gallium aluminum oxide GaAlO3 (R3c), +2.4% biaxial strain in the (0001) plane, other dimensions held by PBE0@PBE → calculated band-gap energy 5.83 eV [lab value: GaAlO3 (alloy, R-3c): band gap = 6.45 eV (film, XPS energy-loss onset)]
In2Ga2P3As (R3m), +2% uniaxial strain along [0001] by LDA → volume 23.4 Å³ per atom
Au-Cu-In compound AuCu3In4 (P3m1) by MACE-MPA-0 (machine-learned potential) → volume 19.8 Å³ per atom
TaOBr3 (C2/m) by r²SCAN (remark: doubtful: it includes the strain energy of another functional's geometry) → E_form -1.76 eV per atom
tetragonal Mo2N, -1% biaxial strain in the (001) plane by GGA-PBEsol → volume 11.7 Å³ per atom [lab value: unstrained Mo2N (I41/amd): volume = 11.76 Å³/atom (diffraction)]
CdSiMoO6 (P312) by BLYP → bulk modulus B 118 GPa
In2GaAlO6 (P-6m2), +1% uniaxial strain along [0001] by MACE-MPA-0 (machine-learned potential) → volume 11.7 Å³ per atom
sodium silver chloride NaAg4Cl5 (C2/m) by GFN1-xTB (tight binding) → min. optical phonon freq. at Γ (imag. as negative) 31.35 1/cm
Au-Ga compound AuGa2 (P4/mmm) by WC → calculated band-gap energy 0.00 eV [lab value: AuGa2 (CaF2 type, Fm-3m): band gap = 0 eV (a metal, no gap)]
ordered ZrBr1.5Cl2.5 (P1), +1% biaxial strain in the (001) plane by PBE+D3(BJ) → strain energy 0.294 meV atom⁻¹, direction-averaged in-plane stress σip (positive for tension) 0.239 GPa
LiBiO3 (R-3c), on the lattice of LiNbO3 by GGA-PBE (remark: doubtful) → directional harmonic mean hole mass ⟨1/mh*⟩⁻¹ 0.837 mₑ
scandium lead tantalum oxide ScPb2TaO6 (Amm2) by HSE → calculated minimum direct band gap 3.964 eV
niobium chromium nitride NbCrN2 (P4/mmm), -3% uniaxial strain along [100] by GGA-PBEsol → c-axis lattice parameter 4.236 angstrom, crystallographic density Dx 7.539 g cm⁻³, average nearest-neighbour interatomic distance 2.118 angstrom, shortest Nb–neighbor distance in the first coordination shell 2.118 angstrom, distance from niobium to the furthest atom in its first coordination sphere 2.121 angstrom, strain averaged over the two transverse directions 0.810 %
Mn-Fe-Co compound MnFe2Co (Pmmm), -1.5% uniaxial strain along [100] by GGA-PBE → volume 11.3 Å³ per atom
InAl3NAs3 (Cm), +3% biaxial strain in the (001) plane by CHGNet 0.3.0 (machine-learned potential) → strain energy 4.249 meV atom⁻¹, direction-averaged in-plane stress σip (positive for tension) 1.195 GPa
ordered In0.25Ga0.75P (Cm), +2.4% biaxial strain in the (100) plane by GGA-PBE → strain energy 12.42 meV atom⁻¹, direction-averaged in-plane stress σip (positive for tension) 3.539 GPa